First-principles data

Within GAM, V3S2Te4 (space group P3m1) is found to have a calculated band gap of 0.00 eV. Within AM05, BaHfPb2O6 (space group P4mm) is found to have a calculated band gap of 0.42 eV. Within DFT (PBEsol), PdCuAsO (space group P4/nmm, No. 129) (biaxial ε_∥ = +0.75%, (001) plane) is found to have a calculated band gap of 0.00 eV. the Nb-Ru-Al compound NbRu₂Al₃ (space group P4/mmm, No. 123) (strained +2.25% in shear between [001] and [100]) was studied in TPSS, where its calculated band gap equals 0.00 eV. Within HSE06 hybrid DFT, InAlWO₆ (indium aluminum tungsten oxide) (space group P3̄1c, No. 163) (biaxial ε_∥ = +1.2%, (112̄0) plane) is found to have a calculated band gap of 3.97 eV. Within GW (G0W0@r2SCAN), Mg₃HgZn₂S₆ (magnesium mercury zinc sulfide) (space group P1, No. 1) (ordered, space group P1, 47% unlike pairs) is found to have a calculated band gap of 3.50 eV. Pb₅HgS₃Te₃ (space group P3m1, No. 156) was studied in TM, where its calculated band gap equals 0.45 eV. Zr₃Pt₂NiGe₃ (zirconium platinum nickel germanide) (space group P3m1, No. 156) was studied in HSE06 hybrid DFT, where its calculated band gap equals 1.17 eV. KScBi₂O₆ (potassium scandium bismuth oxide) (space group R3, No. 146) was studied in DFT (PBEsol), where its calculated band gap equals 0.49 eV. GdNi₂P₂ (gadolinium nickel phosphide) (space group I4/mmm, No. 139) ([100] axis strained uniaxially by +0.8%) was studied in DFT (PBEsol), where its calculated band gap equals 0.00 eV. Pt₃TeSe₃S₂ (space group Cm, No. 8) (biaxial ε_∥ = -1.5%, (010) plane) was studied in HSE06 hybrid DFT, where its calculated band gap equals 0.00 eV. Within SOGGA, BaSrScNbO₆ (space group R3, No. 146) is found to have a calculated band gap of 2.86 eV. BaAgTeF (space group P4/nmm, No. 129) was studied in r2SCANh, where its calculated band gap equals 2.76 eV. Ba₂InO₃F (space group P4/nmm, No. 129) was studied in BLYP+D3, where its calculated band gap equals 2.21 eV. Experimentally, it has a band gap of 4.28 eV (powder, diffuse reflectance). Within r2SCAN meta-GGA, Ag₂CdSnSe₂Te₂ (space group Aem2, No. 39) is found to have a calculated band gap of 0.00 eV. Within HSE06 hybrid DFT, Sr₃In₂O₆ (strontium indium oxide) (space group I4/mmm, No. 139) (biaxial ε_∥ = +1.5%, (001) plane) is found to have a calculated band gap of 2.09 eV. Within r2SCAN meta-GGA, CaPb2Te3 (space group P-3m1) (on the lattice of SrPb2Te3) is found to have a calculated band gap of 1.54 eV. TiPtNi₂Si₄ (titanium platinum nickel silicide) (space group Pm, No. 6) ([001] axis strained uniaxially by -1%) was studied in DFT (PBEsol), where its calculated band gap equals 0.00 eV. Within r2SCAN+D3(BJ)-ATM+SOC, ordered TaSnS₃.₅Se₀.₅ (space group P3m1, No. 156) is found to have a calculated band gap of 0.00 eV. Within HSE12, PtV2S6 (space group C2/m) is found to have a calculated band gap of 0.00 eV. Within DFT (PBEsol), YbNi₂As₂ (ytterbium nickel arsenide) (space group I4/mmm, No. 139) (biaxial ε_∥ = -1%, (100) plane) is found to have a calculated band gap of 0.00 eV. Within HISS, tetragonal PbTiO₃ (space group P4mm, No. 99) is found to have a calculated band gap of 3.81 eV. Within HSE03, Mg₆FeS₆O₂ (space group I4/mmm, No. 139) is found to have a calculated band gap of 0.84 eV. SnPt₃S₈ (tin platinum sulfide) (space group C2/m, No. 12) was studied in PBE0, where its calculated band gap equals 2.12 eV.